First-principles data

[PET-MAD-S 1.6+D3(BJ) (machine-learned potential)] C4 Pd1 Pt1 Rb4 [C2/m, #12]: isotropic shear modulus μ (Hill approximation) = 16.86 GPa, Hill-averaged Young's modulus = 44.33 GPa, maximum phonon frequency at Γ (simulation cell) = 1810 1/cm, VRH Poisson's ratio = 0.315, polycrystalline longitudinal sound velocity = 3.719 km s⁻¹, isotropic aggregate VS = 1.933 km s⁻¹
[DFT-PBE] Al4 Ni3 [C2/m, #12]: atomic volume = 14.5 A^3/atom
[BLYP] (010)-oriented As1 Nb1 P1 Ta1 surface [Pc, #7], 4.8-Å-thick slab: work function φ = 4.22 eV
[PBE+D3(BJ)] Ga1 In3 Se2 Te2 [Cm, #8] (remark: doubtful: the gap is so narrow that the bands may be crossed or inverted): calculated bandgap = 0.07 eV
[rev-vdW-DF2] (001)-oriented cubic ScN surface, 18.1-Å-thick slab: work function φ = 3.90 eV
[DFT-PBE] K1 Se2 V1 [C2/c, #15]: calculated bandgap = 0.00 eV
[PBE+D3(BJ)] Re4 S5 Se3 [Pm, #6]: D(E) averaged from about 0.4 eV below to about 0.4 eV above EF = 0.298 states/eV per atom
[DFT-PBE] Hf1 Li1 Y1 Zr1 [P3m1, #156], neutral Li_i, 36-atom cell, chemical potentials of the pure elements (remark: doubtful: it includes the strain energy of another functional's geometry): defect formation energy = -0.31 eV
[PBE0@PBE] (010)-oriented Mg1 O4 Zn3 surface [Cm, #8], 6.5-Å-thick slab: ionisation energy = 7.79 eV
[DFT-PBEsol] wurtzite MgO [P63mc], (10-10) surface, 8.6 Å film: EA = 2.62 eV; vs experimental value: MgO (Fm-3m): electron affinity 1 eV
[DFT-r2SCAN] C1 Hf3 N2 [P6322, #182], Se_N (site 1 of 2), doped with 8.33% selenium: cell parameter a = 5.539 Å, cell length c = 5.531 Å, mean distance between the dopant and its 6 nearest neighbours = 2.492 Å, relative change in mean atomic volume = 3.521 %
[DFT-r2SCAN] Ga3P2As [Cm]: cell parameter a = 14.50 Å, length of lattice vector b = 3.892 Å, cell length c = 9.302 Å
[DFT-PBE] (010)-oriented Al2 As1 Ga2 P3 surface [Cm, #8], 9.8-Å-thick slab: EA = 4.43 eV
[DFT-PBE] MgZn2O3 [Imm2], (010) surface, 19.6 Å film: surface energy per unit area = 0.91 J m-2
[DFT-PBE] B2 AlRu [Pm-3m, #221]: atomic volume = 13.5 A^3/atom; vs experimental value: volume 13.39 Å³/atom (diffraction)
[DFT-PBE] (110)-oriented Mo1 Re1 S2 Te2 surface [Imm2, #44], 10.2-Å-thick slab: mean nearest-neighbour (NN) spacing = 2.475 Å, distance between the top and bottom atomic planes of the slab = 9.398 Å, minimum distance between any two atoms = 2.291 Å
[DFT-r2SCAN] N4 Nb1 Ta1 Zr2 [Pmm2, #25]: cell parameter a = 3.065 Å, length of lattice vector b = 5.533 Å, cell length c = 5.332 Å
[DFT-PBEsol] Ge1 Si7 Ta2 W2 [Cm, #8], As_Ge, 1-in-4 replacement: energy of substitution = -0.18 eV
[DFT-PBE] Hg, (001) slab, approx. thickness 8 Å, Zn instead of the outermost Hg (remark: doubtful): D(E) averaged from about 0.2 eV below to about 0.2 eV above EF = 0.281 states/eV per atom
[HSE06@PBE] Mo1 Se1 Te3 W1 [Pmm2, #25] (remark: doubtful: the step to a band edge, which was taken from another method's bands, may not hold here): calculated bandgap = 1.12 eV
[DFT-PBEsol] GeSi6 [P1], Sb substituting for Ge (site 1 of 2), 1 in 4 (remark: doubtful): cell parameter a = 3.901 Å, cell length c = 11.62 Å
[DFT (LDA)] PdAu2 [I4/mmm], (001) surface, 11.8 Å film: work function φ = 5.65 eV
[MACE-MPA-0 (machine-learned potential)] C3 Si2 Ti1 [I-4m2, #119], neutral V_Ti, 54-atom cell, chemical potentials of the pure elements: defect formation energy = 4.95 eV
[HSE06@PBE] (010)-oriented Ge1 O4 Sn1 surface [Cmmm, #65], 13.3-Å-thick slab: calculated bandgap = 2.67 eV